Compound; Space group; System; measured; Theory; Remark; Result
IrCoRhAl4; Amm2; +1% biaxial strain in the (001) plane; -; r2SCAN+rVV10; -; "density of states within about 0.2 eV of the Fermi level 0.395 states/eV per atom; energy relative to the unstrained cell 3.167 meV/atom; mean in-plane stress, positive in tension 3.547 GPa"
Ba3O9W2; No. 166; at 3 GPa; Ba3O9W2 (R-3c) at ambient pressure: volume 14.77 Å³/atom (diffraction); DFT-HSE06; -; volume 13.8 Å³ per atom
Hf3SiC; Cmcm; -2.4% biaxial strain in the (001) plane; -; BLYP; -; density of states within about 0.2 eV of the Fermi level 0.555 states/eV per atom
Heusler Co2FeIn; No. 225; -; volume 11.67 Å³/atom (diffraction); DFT-r2SCAN; -; volume 13.1 Å³ per atom
Ge3PdSr; No. 107; -; -; DFT (LDA); -; density of states within about 0.2 eV of the Fermi level 0.354 states/eV per atom
CsHgN3O6; No. 146; (0001) plane strained biaxially by -4.5%, remaining dimensions unchanged; -; TASK; doubtful; hole mass (harmonic mean over directions) 1.264 m_e
PbSnTe2; No. 123; (001) plane strained biaxially by -2.25%, remaining dimensions unchanged; -; MS-PBEl; -; "energy relative to the unstrained cell 13.77 meV/atom; mean in-plane stress, positive in tension -3.170 GPa"
Al2BIn2P5; No. 8; (010) plane strained biaxially by +2.4%, remaining dimensions unchanged; -; DFT-r2SCAN; -; calculated smallest direct gap 1.084 eV
Cu4IrTi; No. 216; -; -; AM05; -; formation energy -0.18 eV per atom
keatite (SiO2); P43212; +3.6% shear strain between [001] and [110]; -; SOGGA11; doubtful; hole mass (harmonic mean over directions) 3.566 m_e
CsGa6; No. 221; -; -; SevenNet-l3i5 (machine-learned potential); -; formation energy 0.02 eV per atom
Hf3ZrP4; P3m1; -; -; DFT (LDA); -; density of states within about 0.2 eV of the Fermi level 0.269 states/eV per atom
AlAsHf3; No. 63; -; -; DFT-PBEsol; -; elastic Debye temperature 255.5 K
MoAl8; I4/mmm; -; -; DFT-HSE06; -; volume 15.8 Å³ per atom
AsGa3PSb; No. 156; ordered P3m1 structure with 25% unlike-atom pairs; -; DFT-r2SCAN; -; formation energy -0.34 eV per atom
BaF6Os; No. 166; -; -; PBEsol+SOC; -; "largest spin moment on one atom 1.120 μB; largest orbital moment on one atom, in size 0.426 μB"